Simulation summary

At the DFT (PBE) level, Be3InPSb2 (space group P-6m2) shows a DOS near EF (about ±0.2 eV) of 0.254 states/eV per atom.

According to r2SCAN meta-GGA, AgCu2Sn (space group P-6m2) has a lattice constant a of 4.117 Å, a c-axis lattice parameter of 4.843 Å, a density of 8.260 g cm⁻³ and an average nearest-neighbour interatomic distance of 2.542 Å.

According to DFT (PBE), CoPtNi2 (space group R3m) has a density of 12.42 g cm⁻³, an average nearest-neighbour interatomic distance of 2.511 Å, a lattice constant a of 2.624 Å, a c-axis lattice parameter of 24.98 Å and a ⟨dNN⟩ (Pt site, 12-fold coordination) of 2.648 Å.

According to DFT (PBEsol), Mn2NCl (space group P-4m2) has a heat of formation of -0.2 eV/atom.

According to DFT-LDA, Hf2ZrCN2 (space group Imm2) (+2% biaxial strain in the (001) plane) has a DOS near EF (about ±0.2 eV) of 0.266 states/eV per atom, an E_strained − E_unstrained of 16.49 meV per atom and an average in-plane stress (σxx + σyy)/2 (tensile > 0) of 11.14 GPa.

At the r2SCAN meta-GGA level, KLaSn2O6 (space group P4/mmm) (pressurized to 2.5 GPa) shows a calculated minimum direct band gap of 3.036 eV.

According to DFT (PBEsol), CdSiCS (space group P3m1) (-0.5% uniaxial strain along [0001]) has a lattice constant a of 3.337 Å, a c-axis lattice parameter of 6.376 Å, a density of 4.986 g cm⁻³, an average nearest-neighbour interatomic distance of 2.079 Å, a minimum distance from C to its nearest neighbors of 1.979 Å and a longest center-to-vertex distance in the C coordination polyhedron of 2.190 Å.

According to DFT-LDA, bismuth(III) telluride (space group R-3m) (+0.8% biaxial strain parallel to (0001)) has a V/N of 33 Å³/atom. Measurements on unstrained Bi2Te3 (R-3m) find a volume of 33.95 Å³/atom (diffraction).

According to SevenNet-l3i5 (machine-learned potential), PbHg3Se2Te2 (space group Pm) (remark: without LO-TO splitting) has a highest phonon wavenumber at q = 0 (without LO–TO splitting) of 153 cm^-1.

At the MACE-MPA-0 (machine-learned potential) level, CoAgSi2As2 (space group R3m) shows a heat of formation of 0.1 eV/atom.

At the r2SCAN meta-GGA level, Cs2AuGaI6 (space group P4/mmm) (remark: doubtful) shows a DOS near EF (about ±0.2 eV) of 0.116 states/eV per atom.

At the PBE+D3(BJ) level, CuAl3 (space group P-3m1) shows a V/N of 15 Å³/atom.

According to WC, rhombohedral BaTiO3 (space group R3m) (+3% biaxial strain in the (0001) plane) has a V/N of 13 Å³/atom. As measured, unstrained BaTiO3 (R3m) has a volume of 12.84 Å³/atom (diffraction).

At the DFT (PBE) level, Ca3Cu7NiSn4 (space group P63mc) shows a lattice constant a of 9.159 Å and a c-axis lattice parameter of 7.681 Å.

At the rev-vdW-DF2 level, TaSnSe4 (space group P-3m1) shows a DOS near EF (about ±0.2 eV) of 0.347 states/eV per atom.

At the DFT (PBE) level, AgIn (space group P4/mmm) shows a heat of formation of 0.0 eV/atom.